First-principles data

rhombohedral Ge1 I2 La1 Y1 (R3m)
functional: r2SCAN+rVV10
calculated smallest direct gap: 0.660 eV

wurtzite InP (P63mc)
functional: DFT-r2SCAN
calculated smallest direct gap: 1.107 eV
measured: InP (P63mc): band gap = 1.42 eV (nanostructure, 300 K, photoluminescence)